Computed values

CMgN₂ (R-3m), biaxial ε∥ = -1%, (0001) plane; DFT (r2SCAN); lattice constant a 3.231 Å; unit-cell parameter c 14.17 Å; density 2.502 g/cc; average nearest-neighbor distance 1.463 Å; minimum first-shell distance around C 1.222 Å; first-shell C bond distance (max.) 1.222 Å; vs observed: unstrained CMgN2 (R-3m): a = 3.273, c = 14.128 Å (powder X-ray diffraction)
Pt₂RuSc₃ (C2/m); DFT (r2SCAN); lattice constant a 8.128 Å; b-axis length 4.493 Å; unit-cell parameter c 5.629 Å; density 10.13 g/cc; average nearest-neighbor distance 2.774 Å; mean separation ⟨d⟩ between ruthenium and its 8 closest neighbors 2.807 Å
TaW (Fd-3m); DFT (r2SCAN); lattice constant a 6.456 Å; density 18.01 g/cc; average nearest-neighbor distance 2.796 Å
BrF₂K₃ (Immm), uniaxially strained by +3% along [100]; DFT (r2SCAN); lattice constant a 4.440 Å; b-axis length 5.209 Å; unit-cell parameter c 13.26 Å; density 2.547 g/cc; average nearest-neighbor distance 2.707 Å; minimum first-shell distance around Br 3.422 Å